Calculated properties

Formula & Space group & System & Method & Remark & Calculated band gap [eV] & measured \\
\hline
RhNiSi$_{4}$ & R$\bar{3}$m, #166 & - & DFT-r2SCAN & - & 0.00 & - \\
Zr$_{3}$InB$_{4}$ & Pmmm, #47 & - & DFT-HSE06 & - & 0.00 & - \\
TaRh$_{2}$ & Cmmm, #65 & +1.6% (001) biaxial strain & r2SCAN+SOC & - & 0.00 & - \\
TiRu$_{3}$ & Pm$\bar{3}$m, #221 & - & r2SCAN-L & - & 0.00 & - \\
GaAl2N3 & Imm2 & - & revM06 & - & 6.31 & GaAl2N3 (alloy, P63mc): band gap = 4.87 eV (film, optical transmittance and reflectance) \\
ordered Ga$_{0.5}$In$_{0.5}$As$_{0.5}$Sb$_{0.5}$ & P3m1, #156 & - & DFT (LDA) & - & 0.00 & - \\
Ga$_{2}$AlBN$_{4}$ & P$\bar{4}$2m, #111 & under +0.75% shear between [100] and [001] & DFT-HSE06 & - & 4.28 & - \\
Sn3Si4Ge2C3 & Cm & - & HSE03 & - & 0.00 & - \\
Ge2SeTe & R3m & +1% biaxial strain in the (0001) plane & TASK & - & 0.75 & - \\
CsCl-type KH & Pm-3m & - & DFT-HSE06 & - & 3.16 & - \\
In4N3As & P3m1 & - & HSEsol+SOC & - & 0.00 & - \\
ordered Ba$_{0.5}$Ca$_{0.5}$AgAs$_{0.5}$P$_{0.5}$ & C2/m, #12 & - & GW (G0W0 from r2SCAN) & - & 0.39 & - \\
Cd$_{2}$ZnSeTe$_{2}$ & I$\bar{4}$m2, #119 & under +2.4% shear between [001] and [100] & B1WC & doubtful: the k-mesh, or the interpolation on it, may be too coarse & 1.36 & - \\
dilithium peroxide & P$\bar{6}$2m, #189 & pressurized to 3 GPa & M11 & - & 9.94 & LiO (P63/mmc) at ambient pressure: optical gap = 3.0 eV (powder, 295 K, UV/Vis diffuse reflectance) \\
ordered NiTe$_{0.25}$S$_{0.75}$ & Pm, #6 & +1.5% strain along [100], no Poisson relaxation & DFT (LDA) & - & 0.00 & - \\
ordered HgS$_{0.2}$Se$_{0.2}$Te$_{0.6}$ & R3m, #160 & +2% strain along [0001], no Poisson relaxation & HSE12 & - & 0.00 & - \\
Au$_{6}$In & C2/m, #12 & - & HISS & - & 0.00 & - \\
Mg2Sn2GeO8 & C2 & - & DFT (LDA) & - & 2.44 & - \\
Ca$_{2}$PdAu & Amm2, #38 & - & DFT-HSE06 & - & 0.00 & - \\
RbBr$_{2}$ & C2/m, #12 & - & SG4 & - & 2.00 & - \\
Ge4TeSSe6 & P3m1 & - & DFT-HSE06 & - & 0.00 & - \\
YIr & P63/mmc & - & optB88-vdW & - & 0.00 & - \\
cobalt monosilicide & Pnma, #62 & +1% strain along [010], no Poisson relaxation & DFT-PBEsol & - & 0.00 & - \\
Sc$_{9}$NiPd$_{2}$ & Immm, #71 & - & DFT-r2SCAN & - & 0.00 & - \\
SrAu$_{2}$CuSn & I$\bar{4}$m2, #119 & - & vdW-DF2 & doubtful: it relaxed to a cell whose proportions differ from the given one's by over 8% & 0.00 & - \\
indium gallium zinc oxide & R3m, #160 & -2% (0001) biaxial strain & DFT-HSE06 & - & 2.98 & unstrained InGaZnO4 (R-3m): band gap = 3.5 eV (single crystal) \\
In$_{3}$NPAs & P3m1, #156 & pressurized to 1 GPa & DFT-PBEsol & - & 0.00 & - \\
γ-CsPbI3 & Pnma & +0.5% biaxial strain in the (001) plane & DFT-HSE06 & - & 3.24 & - \\
ordered In$_{0.25}$Al$_{0.5}$Ga$_{0.25}$As$_{0.5}$Sb$_{0.5}$ & Pm, #6 & - & DFT-HSE06 & - & 0.70 & - \\
ordered Cs$_{0.5}$K$_{0.5}$InO & Cm, #8 & under +3.6% shear between [001] and [010] & DFT-HSE06 & - & 1.24 & - \\
LaZnSi & Imma, #74 & - & DFT-HSE06 & - & 0.00 & - \\
Ba$_{2}$Er$_{2}$O$_{5}$ & C2/m, #12 & - & DFT-PBEsol & - & 0.43 & - \\